MoFeIr2 in P4/mmm, -1.2% uniaxial strain along [001] by r2SCAN meta-GGA → density of states within about 0.2 eV of the Fermi level 0.644 states/eV per atom, mean Fermi velocity 4.264 10⁵ m/s, energy relative to the unstrained cell 2.695 meV/atom, uniaxial stress, positive in tension -5.240 GPa
In3PtAu2 in P4/mmm, on the lattice of Mg3PtAu2 by DFT (PBEsol) → density of states within about 0.2 eV of the Fermi level 0.264 states/eV per atom
Mn2Ir2Co2GaSi in P-4m2, -0.75% biaxial strain in the (001) plane by r2SCAN meta-GGA → density of states within about 0.2 eV of the Fermi level 0.333 states/eV per atom, spin polarisation near the Fermi level 74.21 %, largest spin moment on one atom 3.467 μB
RhPd3 in C2/m by vdW-DF-cx → density of states within about 0.2 eV of the Fermi level 2.022 states/eV per atom, mean Fermi velocity 2.474 10⁵ m/s
Ga2S2Te in R-3m, -2% biaxial strain in the (0001) plane by rev-vdW-DF2 → density of states within about 0.2 eV of the Fermi level 0.261 states/eV per atom, energy relative to the unstrained cell 8.870 meV/atom, mean in-plane stress, positive in tension -3.078 GPa
Sc3CoAg2 in P4/mmm by MS0 → density of states within about 0.2 eV of the Fermi level 0.580 states/eV per atom, spin polarisation near the Fermi level 13.47 %, largest spin moment on one atom 1.327 μB
WTi2Al3 in Amm2, -1.2% uniaxial strain along [001] by SCAN+rVV10 → density of states within about 0.2 eV of the Fermi level 0.641 states/eV per atom
Cr3W3Ge2 in R32 by DFT-LDA → density of states within about 0.2 eV of the Fermi level 0.658 states/eV per atom
VZnGa2 in I-4m2 by LDA (VWN) → density of states within about 0.2 eV of the Fermi level 0.510 states/eV per atom, mean Fermi velocity 3.559 10⁵ m/s
Cu5AgSe in P4/mmm by r²SCAN+rVV10 → density of states within about 0.2 eV of the Fermi level 0.365 states/eV per atom
TiCo4Ge3 in I4/mmm, +1.2% biaxial strain in the (001) plane by r2SCAN meta-GGA → density of states within about 0.2 eV of the Fermi level 0.231 states/eV per atom, spin polarisation near the Fermi level 72.81 %, largest spin moment on one atom 1.064 μB
NbPt2SSe5 in P3m1 by r²SCAN+D3(BJ) → density of states within about 0.2 eV of the Fermi level 0.278 states/eV per atom
TaTiSi in P4/nmm by DFT (PBEsol) → density of states within about 0.2 eV of the Fermi level 0.545 states/eV per atom
HfZrW2C4 in P2/m by OFR2 → density of states within about 0.2 eV of the Fermi level 0.278 states/eV per atom
cubic perovskite SrTaO3 in Pm-3m by r²SCAN+rVV10 → density of states within about 0.2 eV of the Fermi level 0.226 states/eV per atom
V2RhPt in Cmmm by HSE06 hybrid DFT → density of states within about 0.2 eV of the Fermi level 0.577 states/eV per atom, mean Fermi velocity 6.247 10⁵ m/s
MoCo3B2 in P6/mmm, on the lattice of NbCo3B2 by DFT (PBEsol) (remark: doubtful) → density of states within about 0.2 eV of the Fermi level 0.838 states/eV per atom
tetrataenite (NiFe), +2.25% shear strain between [100] and [001] by rev-vdW-DF2+SOC → density of states within about 0.2 eV of the Fermi level 0.646 states/eV per atom, largest spin moment on one atom 2.493 μB, largest orbital moment on one atom, in size 0.047 μB; vs measured: unstrained NiFe (alloy, Fm-3m): ordered moment = 2.6 μB (for Fe, neutron diffuse scattering)
CoRu2Au in P4/mmm by WC → density of states within about 0.2 eV of the Fermi level 1.344 states/eV per atom, mean Fermi velocity 3.036 10⁵ m/s, spin polarisation near the Fermi level -17.73 %, largest spin moment on one atom 0.823 μB, magnetocrystalline anisotropy per volume (positive for an easy axis) -0.276 MJ/m³, orbital moment of the most magnetic element 0.028 μB
Cu8SnGe in P422, +1% uniaxial strain along [110], other dimensions held by mBEEF → density of states within about 0.2 eV of the Fermi level 0.249 states/eV per atom
Fe5In in P-3m1 by SCAN → density of states within about 0.2 eV of the Fermi level 0.451 states/eV per atom, spin polarisation near the Fermi level -25.94 %, largest spin moment on one atom 2.794 μB
Y3Ni2Ag3 in P-62m, +1% biaxial strain in the (0001) plane by r2SCAN meta-GGA (remark: doubtful: the average over energy may be far from the value at the Fermi level itself, and can even change the other way) → density of states within about 0.2 eV of the Fermi level 0.702 states/eV per atom
ScCuZnAl in F-43m by HSE12 → density of states within about 0.2 eV of the Fermi level 0.224 states/eV per atom, mean Fermi velocity 10.45 10⁵ m/s, shear modulus (Hill average) 54.46 GPa, Young's modulus (Hill average) 138.0 GPa, elastic constant C11 141.8 GPa, elastic constant C12 77.28 GPa
VRh in Cmmm by r2SCAN meta-GGA → density of states within about 0.2 eV of the Fermi level 0.598 states/eV per atom, mean Fermi velocity 3.103 10⁵ m/s